[r2SCAN] cubic chromic chloride in Pm3̄m, cubic (remark: not the ground state): total magnetic moment per atom = 0.8 μ_B/atom [lab value: CrCl3 (rhombohedral low-temperature phase, R-3): saturation moment per atom 0.75 μB (in a saturating field, 2 K, magnetization)]
[LDA] rhombohedral Sc₃Ti₅P₈ (scandium titanium phosphide) in R3̄m, rhombohedral (remark: doubtful: it includes the strain energy of another functional's geometry): formation energy per atom = -1.4 eV/atom
[WC] cubic Ti-Ta-Re compound TiTaRe₄ in F4̄3m, cubic: N(E) within ~0.2 eV of E_F = 1.260 states/eV per atom
[r2SCAN] rhombohedral FH₄Na₅ in R3̄m, rhombohedral, under biaxial strain of -1% in the (0001) plane: calculated band gap E_g = 4.3 eV
[mTASK] beta-quartz silicon(IV) oxide: electron effective mass m* = 0.54 mₑ [lab value: SiO2 (amorphous): electron mass 0.5 m_e (film, tunnelling effective mass, thermally grown thin oxide, Fowler-Nordheim tunnelling)]
[r2SCAN] hexagonal MnWP₂ (manganese tungsten phosphide) in P6₃/mmc, hexagonal: total magnetic moment per atom = 0.6 μ_B/atom
[r2SCAN] γ-Nb4N3 in I4/mmm, +0.75% uniaxial strain along [110]: cell volume per atom = 12 Å3/atom
[r2SCAN] tetragonal Mn₂Co₄AlGe (manganese cobalt aluminum germanide) in P4/mmm, tetragonal, uniaxially strained by -1.5% along [001]: cell volume per atom = 11 Å3/atom
[HSE06] orthorhombic ZrNbFe₂P₂ (zirconium niobium iron phosphide) in Pmn2₁, orthorhombic, +3% [001]/[010] shear strain: E_strain = 6.068 meV atom⁻¹, σ_shear = 5.000 GPa
[EAM (force field)] tetragonal Fe-Ni-Cu compound FeNi₉Cu₂ in P4/mmm, tetragonal, uniaxially strained by +2.4% along [001]: cell volume per atom = 11 Å3/atom
[DD-RSH-CAM] monoclinic C₂₀H₁₂N₄S₄ in C2/c, monoclinic, external pressure of 1 GPa: calculated band gap E_g = 2.4 eV
[MACE-MPA-0+D3(BJ) (machine-learned potential)] HP-bismuth sesquioxide: cell volume per atom = 16 Å3/atom [lab value: Bi2O3 (P-421c): volume 16.88 Å³/atom (diffraction)]
[TASK] tetragonal InAlTe₂ (indium aluminum telluride) in I4/mcm, tetragonal: hole effective mass m_h* harmonically averaged over directions = 0.364 mₑ
[PBEsol] Mg3Al2S6 in R3: static dielectric constant κ = 7
[PBEsol+DMFT] GdCoAl5 in P4/mmm: largest long-lived d-shell local moment in the paramagnetic state = 0.051 Bohr magnetons, highest instantaneous on-site magnetic moment of the d electrons = 1.316 Bohr magnetons, quasiparticle mass renormalization = 1.090
[r2SCAN] orthorhombic Rh-Ni compound RhNi₃ in Pmmn, orthorhombic: formation energy per atom = 0.0 eV/atom